At the PBEsol level, Hf2NbVN4 (C2/m) (-1.6% uniaxial strain along [010]) shows a cell parameter a of 10.23 Å, a b-axis length of 3.067 Å, a c of 5.415 Å, a ρ_calc of 11.07 g/cm³, a nearest-neighbor distance averaged over all atoms of 2.159 Å and a shortest bond length from N to its first coordination sphere of 2.139 Å.
At the PET-OMAD-S (machine-learned potential) level, Ti2MoN3 (P-3m1) shows an enthalpy of formation of -1.41 eV per atom.
At the PBE level, CsFe2In9 (Cmmm) shows a volume of 25.5 A^3/atom.
Measurements on InSb (cubic, F-43m) find a density of 5.78 g/cm³. According to PBEsol, super-Cmcm InSb has a cell parameter a of 6.022 Å, a b-axis length of 6.237 Å, a c of 17.27 Å, a ρ_calc of 7.267 g/cm³, a nearest-neighbor distance averaged over all atoms of 2.994 Å and a shortest bond length from Sb to its first coordination sphere of 2.956 Å.
According to EAM (force field), Fe3Co2Cu7 (P-4m2) (at 4 gigapascals) has a volume of 11.4 A^3/atom.
According to r²SCAN, ordered GaP0.2As0.8 (Cm) has a hole eff. mass (directional harmonic avg.) of 0.142 mₑ.
According to PBEsol, Ti3InN (Pm-3m) has a minimum optical phonon frequency ω_min at the Γ point (imaginary modes negative) of 165.7 cm⁻¹.
According to LDA, alpha-SnO (ε_biax = -2.25% in the (001) plane, all other strains zero) has an electronic density of states near the Fermi level (within about 0.2 eV) of 0.066 states/eV per atom, a ΔE vs. the undeformed cell of 10.75 meV atom⁻¹ and a mean biaxial stress (tension positive) of -4.515 GPa.
At the SevenNet-l3i5 (machine-learned potential) level, Na6Cl5Br (Cmmm) (-0.5% biaxial strain in the (010) plane) shows a ΔE vs. the undeformed cell of 0.184 meV atom⁻¹ and a mean biaxial stress (tension positive) of -0.251 GPa.
According to LDA, Li2TaSbO6 (R3) has an effective mass of electrons of 0.71 mₑ.
According to r²SCAN, Ga3As2Sb (Imm2) ((100) biaxial strain, ε = -3%) has a volume of 23.6 A^3/atom.
At the PBE+SOC level, ordered CsPbCl1.5Br1.5 (P4mm) (remark: doubtful: it includes the strain energy of another functional's geometry) shows a total energy with respect to the Pmmm-ordered phase of 4.210 meV atom⁻¹.
According to LAK, Pb2ZrGeO6 (Amm2) (Amm2 order with 50% unlike pairs) (remark: doubtful: it includes the strain energy of another functional's geometry) has a total energy with respect to the Pmm2-ordered phase of 15.01 meV atom⁻¹.
Experimentally, HfO2 (PbCl2 type, Pnma) has a bulk modulus of 340 GPa. At the PBEsol level, rutile HfO2 shows a compression modulus of 227 GPa.
At the MACE-MPA-0+D3(BJ) (machine-learned potential) level, ordered Ba0.5Sr0.5ZrO3 (R3m) shows a volume of 14.9 A^3/atom.
At the HSE06 level, a 2D sheet of PtPdSe2S2 shows a computed lowest direct bandgap of 2.319 eV.
According to PBEsol, ordered Mg0.5Zn0.5Se0.5Te0.5 (R3m) has a compression modulus of 49 GPa.
According to PBEsol, Rb2MnTe2 (Ibam) (at 2 gigapascals) has a hole eff. mass (directional harmonic avg.) of 0.647 mₑ and a highest spin moment of any atom of 4.033 μ_B.
At the PBEsol level, In3Al3N2As4 (P3m1) (at 1.5 GPa) shows an electronic density of states near the Fermi level (within about 0.4 eV) of 0.117 states/eV per atom.
At the PBE level, CoNiB2 (Amm2) shows an electronic density of states near the Fermi level (within about 0.2 eV) of 0.528 states/eV per atom and a mean Fermi speed of 3.220 10⁵ m/s.
Experimentally, AgInS2 (R-3m) has a volume of 19.76 Å³/atom (diffraction). At the PBEsol level, AgInS2 (P63/mmc) shows a volume of 19.5 A^3/atom.
At the TPSS level, ZrNi6Si6 (P6/mmm) (remark: doubtful: it includes the strain energy of another functional's geometry) shows an enthalpy of formation of -0.62 eV per atom.
According to PBE, LaPb2TaO6 (C2/m) ((001) biaxial strain, ε = +1.2%) has a hole eff. mass (directional harmonic avg.) of 0.881 mₑ.
At the r²SCAN level, RbTiSSe (Pmm2) (on the lattice of KTiSSe) shows a computed bandgap energy of 0.00 eV.
According to PBE+D3(BJ), AuO2 (Cmcm) (uniaxial strain ∥ [100]: -1.6%) has an electronic density of states near the Fermi level (within about 0.2 eV) of 0.773 states/eV per atom, a ΔE vs. the undeformed cell of 3.468 meV atom⁻¹ and a uniaxial normal stress (compression negative) of -5.000 GPa.
According to r²SCAN, Ba2InAsO6 (P4/mmm) has a volume of 13.7 A^3/atom.
According to r²SCAN, Ni3Fe (Pmmn) (remark: doubtful: it includes the strain energy of another functional's geometry) has an enthalpy of formation of -0.09 eV per atom.
According to SevenNet-l3i5 (machine-learned potential), Ca3ZnF8 (Cmmm) (remark: without LO-TO splitting) has an ω_max(Γ) of 443 cm⁻¹.
When CoO (rock salt, Fm-3m) is measured, the ordered moment is 3.8 μB (for Co). According to SCAN, CoO (I-4m2) has a highest spin moment of any atom of 2.482 μ_B.
At the PW91 level, a 2D sheet of SnCuO2 (remark: doubtful) shows an electronic density of states near the Fermi level (within about 0.2 eV) of 0.232 states/eV per atom.
At the PBEsol level, Sr2MnCoO6 (P4/mmm) (uniaxial ε_[110] = -3%, ε_⊥ = 0) shows a total magnetic moment per atom of 0.51 μB/atom.
According to PBE, ordered Zr0.5Hf0.5Si (Pmc21) has a ρ_calc of 7.754 g/cm³, a nearest-neighbor distance averaged over all atoms of 2.601 Å, a cell parameter a of 3.797 Å, a b-axis length of 5.284 Å, a c of 6.958 Å and a mean distance between the hafnium site and the 7 closest atoms of 2.775 Å.